Tl6TeO6 (R-3), (0001) surface, 3.7 Å film by PBE -> IP 5.2 eV
Ge1 Se2 Sn1 (Cmc2_1), (110) facet, 12.5 Å film by r2SCAN -> IP 4.9 eV
TaNbMo2O11 (R3m), sheet, 1 layer by HSE06@PBE (remark: doubtful) -> IP 9.9 eV
In1 N4 Sc2 Y1 (I-4m2), (100) facet, 6.9 Å film by PBE -> IP 3.4 eV
Cd1 Cl4 Mg1 (C2/m), 2D slab, 1 layer by optB86b-vdW -> IP 8.0 eV
Ag1 Cu1 S1 (Cmcm), (100) facet, 3.9 Å film by PBE -> IP 5.4 eV
β-Si3N4, (0001) facet, 7.3 Å film by PW91 -> IP 5.8 eV
alpha-GeSe, 2D slab, 1 layer by HSE06@PBE -> IP 4.8 eV; vs observed: GeSe (orthorhombic layered, Pnma): ionisation energy 5.48 eV (XPS)
As1 Ga1 P2 Se6 (R3), 2D slab, 4 layers by optB88-vdW (remark: doubtful) -> IP 5.2 eV
Pb1 Se1 (Cmcm), 2D slab, 1 layer by HSE06@PBE -> IP 4.8 eV
Ge3Sn (R3m), (11-20) surface, 6.4 Å film, hydrogen-capped by PBE -> IP 4.7 eV
Al5 Ga1 N6, thin film exposing the (10-10) face, about 9 Å thick ({11-20} on the underlying hexagonal axes) by LDA -> IP 6.1 eV
zinc-blende ZnSe (F-43m), (110) surface, 10.0 Å film by r2SCAN -> IP 6.0 eV; vs observed: ionisation energy 6.82 eV ((110) face)
W4SeS7 (R3m), sheet, 1 layer by LDA (remark: doubtful) -> IP 6.0 eV
YSc2N3, (110) film, about 9 Å thick ({100} on the underlying cubic axes) by r²SCAN+D3(BJ)-ATM -> IP 3.2 eV
S1 Se1 Zn2 (P3m1), (11-20) facet, 7.9 Å film by LDA -> IP 6.0 eV
F1 I1 Pb1 (P4/nmm), 2D slab, 2 layers by PBE -> IP 6.2 eV
γ-InSe, 2D slab, 2 layers by PBE+D3(BJ) -> IP 5.6 eV
Mg1 N2 Sn1 (R3m), (11-20) facet, 3.4 Å film by r²SCAN+rVV10 -> IP 5.6 eV
O1 Sn1 (Pmn2_1), 2D slab, 2 layers by rev-vdW-DF2 -> IP 5.4 eV; vs observed: O1 Sn1 (P4/nmm): ionisation energy 4.65 eV (film, p-type, measured in air, photoelectron spectroscopy in air)
Mg1 O2 Pb1 (P4/nmm), (100) facet, 9.6 Å film by HSE06 -> IP 5.7 eV
WZ InP, (11-20) facet, 8.4 Å film by PBE -> IP 5.4 eV; vs observed: InP (F-43m): ionisation energy 5.7 eV (sum of gap and electron affinity)
As1 Nb1 P1 Ta1 (Imm2), (010) facet, 3.4 Å film by PBE -> IP 4.9 eV
Pb2 S1 Te1 (P3m1), (11-20) facet, 6.5 Å film by PBE -> IP 4.6 eV
Hf1 S5 Se1 Sn2 (Cm), 2D slab, 1 layer by HSE06@PBE -> IP 6.7 eV
Mg4 O1 Sb2 (I4/mmm), (001) facet, 21.6 Å film by HSEsol -> IP 4.6 eV
As1 Ga1 In1 N1 (P3m1), (11-20) facet, 7.4 Å film by revPBE -> IP 4.5 eV
Al2 Ga1 Li3 O6 (P31m), (10-10) facet, 4.6 Å film by HSE06@PBE -> IP 7.3 eV
N6 Sc5 Y1 (C2/m), (100) facet, 13.8 Å film by r2SCAN -> IP 3.9 eV
zinc-blende CdS, (110) facet, 16.7 Å film by PW91 -> IP 6.0 eV; vs observed: CdS (phase not stated): ionisation energy 6.7 eV (single crystal, (110) face, 1x1 surface)
beta-Sn3N4, (0001) facet, 6.9 Å film by PBE+D3(BJ) -> IP 5.6 eV; vs observed: Sn3N4 (Fd-3m): ionisation energy 5.9 eV (film)
MgZnO2 (Cm), (010) surface, 8.2 Å film by PBEsol -> IP 5.7 eV